First-principles data

1. scandium oxide (Sc$_{2}$O$_{3}$) (R$\bar{3}$c): MACE-MPA-0 (machine-learned potential) bulk modulus 163 GPa [observed: Sc2O3 (Ia-3): bulk modulus 198 GPa (single crystal, equation of state)]
2. Al$_{4}$Co$_{3}$Ru (Im$\bar{3}$m): PET-MAD-S 1.6 (machine-learned potential) bulk modulus 189 GPa